Calculations on anti-CdCl2-type Cs2O (space group R-3m) (at 2 GPa) with DFT-PBE yield a hole mass (harmonic mean over directions) of 1.610 m_e.
Calculations on alpha-Li<sub>3</sub>N (under uniaxial strain of -1% in the [0001] direction) with HSE06@PBE yield a calculated band gap of 2.13 eV. Measurements on unstrained Li3N (P6/mmm) find a band gap of 2.2 eV (300 K).
With MACE-MPA-0 (machine-learned potential), we obtain for monoclinic SnGe<sub>2</sub>SiO<sub>8</sub> (space group C2/m) (under biaxial strain of -1% in the (001) plane) an energy relative to the unstrained cell of 2.410 meV/atom and a mean in-plane stress, positive in tension of -3.923 GPa.
With r²SCAN+D3(BJ), we obtain for Li2O (space group Fm-3m) a hole mass (harmonic mean over directions) of 1.380 m_e.
Calculations on orthorhombic CoNi<sub>2</sub>GeSi<sub>2</sub> (space group Pmm2) (under an applied pressure of 4 GPa) with PET-OMAD-S (machine-learned potential) yield a volume of 11.4 Å³ per atom.
With rVV10, we obtain for monoclinic OsIrSe<sub>4</sub> (space group P2/m) a density of states within about 0.2 eV of the Fermi level of 0.997 states/eV per atom.
Calculations on orthorhombic Ba<sub>3</sub>ZrTi<sub>2</sub>O<sub>9</sub> (space group Pmm2) with DFT-PBEsol (remark: doubtful) yield a hole mass (harmonic mean over directions) of 1.286 m_e.
Calculations on cubic NbIr<sub>3</sub> (space group Pm-3m) with CHGNet 0.3.0 (machine-learned potential) yield a volume of 15.2 Å³ per atom. In experiments on it, the volume is 14.72 Å³/atom (diffraction).